How well do first-principles methods describe stibiotantalite (TaSbO4)?

### Density
| source | value | notes |
|---|---|---|
| r2SCAN+rVV10 | 7.63 g/cm³ | calculated |
| HSE06 | 7.43 g/cm³ | calculated |
| r²SCAN | 7.49 g/cm³ | calculated |
| expt. | 7.46 g/cm³ | stibiotantalite |

### Band gap
| source | value | notes |
|---|---|---|
| QSGW with the vertex | 5.28 eV | calculated |
| HSE06 | 4.18 eV | calculated |
| an optimally tuned hybrid with spin-orbit coupling | 4.55 eV | calculated |
| DD-r2SCANH with spin-orbit coupling | 4.67 eV | calculated |
| G0W0 with spin-orbit coupling | 4.65 eV | calculated |
| r²SCAN | 3.44 eV | calculated |
| r2SCAN+rVV10 | 3.39 eV | calculated |
| expt. | 3.7 eV | powder, diffuse reflectance |